DFT results

Task: estimate the r²SCAN+rVV10 result for Rb7Hf32Cl39 (space group C2/m).
Answer: calculated band gap 0.0 eV

Task: estimate the DFT (r2SCAN) result for the (10-110) surface of Hf3Ta2C5 (space group R-3m) (remark: on (1 0 −1 10), N next to Hf, H to C).
Answer: dissociative chemisorption energy of NH₃ with fragments on neighbouring sites at the r²SCAN level -0.52 eV

Q: What does hybrid DFT (HSE06) give for InAlO₃ (space group #161)?
A: The mean atomic volume is 10 A^3/atom.

Task: estimate the DFT (r2SCAN) result for the (001) surface of Ni5Ga2Al (space group Cmmm) (no spin).
Answer: surface energy γ 2.1 J/m2

Q: What does r²SCAN+rVV10 give for In3AlAs4 (space group P-43m)?
A: The elongation of the Wulff shape is 1, the Wulff shape flatness is 1, the relative area of the most exposed facet family in the Wulff construction is 95 %, the area-averaged γ of the equilibrium crystal shape (ECS) is 0.76 J/m2, the ΔEf (5 nm particle) is -0.249 eV/atom and the equilibrium crystal shape (ECS) sphericity Ψ is 0.92.

Q: What does r²SCAN+rVV10 give for Mg2Sn3Se7S (space group P213)?
A: The shear modulus of elasticity is 22 GPa and the Young modulus is 58 GPa.

Task: estimate the DFT (r2SCAN) result for the (001) facet of Ni₂Pt (space group #15).
Answer: oxygen adsorption energy calculated with the r²SCAN functional 0.63 eV

Q: What does HSEsol give for CuZn₂₃Mo₇TcN₃₂ (space group #8)?
A: The E_form is -0.2 eV/atom.

Task: estimate the DFT (r2SCAN) result for the (112) facet of CaLaGaHfO₆ (space group #7).
Answer: surface energy γ 1.4 J/m2

Q: What does r²SCAN+rVV10 give for Ba₂BiAlO₆ (space group #225)?
A: The calculated Eg (direct) is 0.36 eV.

Task: estimate the a learned potential (on structures that it relaxed and DFT didn't) result for Cu₄Te₅S (space group #59) (ion: Cu, by: vacancy, directions: 1).
Answer: Cu vacancy migration barrier along the lowest-energy path (machine-learning potential) 0.68 eV

Task: estimate the DFT (r2SCAN) result for the (001) facet of Zn₂SeS (space group #122).
Answer: surface energy γ 0.7 J/m2

Task: estimate the hybrid DFT (HSE06) result for Ir2(SeO3)3 (space group P63/m).
Answer: calculated Eg (direct) 3.21 eV

Task: estimate the hybrid DFT (HSE06) result for MgCd₃Te₄ (space group #121).
Answer: calculated Eg (direct) 1.95 eV

Task: estimate the the study of adsorption in HSE06+D4 (starting from r²SCAN's structures) result for the (101̄0) facet of Hf₂TaMoC₄ (space group #194).
Answer: HSE06+D4 adsorption energy of hydrogen -0.92 eV, HSE06+D4 adsorption energy of nitrogen -1.20 eV and E_ads(H) − E_ads(N) (HSE06+D4) 0.28 eV

Task: estimate the DFT (r2SCAN) result for the (210) facet of Ta₃Ru₈Al₅ (space group #221).
Answer: surface energy γ 3.1 J/m2

Q: What does DFT (r2SCAN) give for SrBi3 (space group Pm-3m)?
A: The density ρ is 9.20 g/cm^3, the energy above the convex hull of competing phases is 55 meV/atom, the energy of cohesion is 2.64 eV/atom and the Fermi-level density of states is 0.44 per eV per atom.

Task: estimate the DD-r²SCANH with spin-orbit coupling result for SiPSe (space group P21/c).
Answer: DD-r²SCANH direct–fundamental gap difference Eg,dir − Eg 0.27 eV

Task: estimate the TASK result for MgAl₂O₄ (space group #13).
Answer: calculated difference between the minimum direct gap and the fundamental gap with the TASK functional 0.00 eV

Q: What does DFT (r2SCAN) give for Ta3Co2Hg2 (space group I4/mmm)?
A: The density ρ is 15.00 g/cm^3, the energy above the convex hull of competing phases is 189 meV/atom, the energy of cohesion is 4.84 eV/atom and the Fermi-level density of states is 0.54 per eV per atom.

Task: estimate the r²SCAN+rVV10 result for the (001) facet of Tl₅Nb₄Se₈ (space group #6).
Answer: surface energy γ 0.2 J/m2

Task: estimate the r²SCAN+rVV10 result for the (101) facet of KPb₅GaO₁₂ (space group #12) (remark: about 0.7 eV more on a face of like energy).
Answer: ionization potential (semilocal DFT) 6.68 eV and electron affinity at the semilocal level 5.75 eV

Task: estimate the DFT (r2SCAN) result for the (110) facet of Ru₄SnGe₂Si (space group #1).
Answer: surface energy γ 1.8 J/m2

Task: estimate the DFT (r2SCAN) result for RuSeS (space group Pmn21).
Answer: net magnetic moment μ 0.0 μB/atom

Q: What does revTPSS give for Ti₂VN₃ (space group #12)?
A: The mean atomic volume is 9 A^3/atom.

Q: What does r²SCAN+rVV10 give for GeNbSe (space group #12)?
A: The mean atomic volume is 18 A^3/atom.

Task: estimate the DFT (r2SCAN) result for LiBiZn₇Sn₃O₁₆ (space group #3).
Answer: net magnetic moment μ 0.0 μB/atom

Q: What does DFT (r2SCAN) give for wurtsalt ZnZrN₂ (space group #156)?
A: The E_form is -1.1 eV/atom.

Q: What does DFT (r2SCAN) give for Mg₃CdO₄ (space group #47)?
A: The density ρ is 4.98 g/cm^3, the energy above the convex hull of competing phases is 83 meV/atom and the energy of cohesion is 4.66 eV/atom.

Q: What does DFT (r2SCAN) give for RbNb₄O₁₀ (space group #12)?
A: The calculated band gap is 0.0 eV.

Q: What does an estimate of Ce³⁺'s light (PBEsol ΔSCF and a learned potential's force constants, scaled to measurement) give for Y₂SiO₄S (space group #57)?
A: The predicted energy of the 5d–4f luminescence of Ce³⁺ is 3.32 eV.

Task: estimate the DFT (r2SCAN) result for EuPt₂Si₂ (space group #139).
Answer: largest atom-resolved magnetic moment 6.72 Bohr magnetons, volume magnetization μ0M 0.00 T, modulus of the electron spin polarization P(EF) 0.00 % and min(E_non-FM) − EFM -22 meV per magnetic atom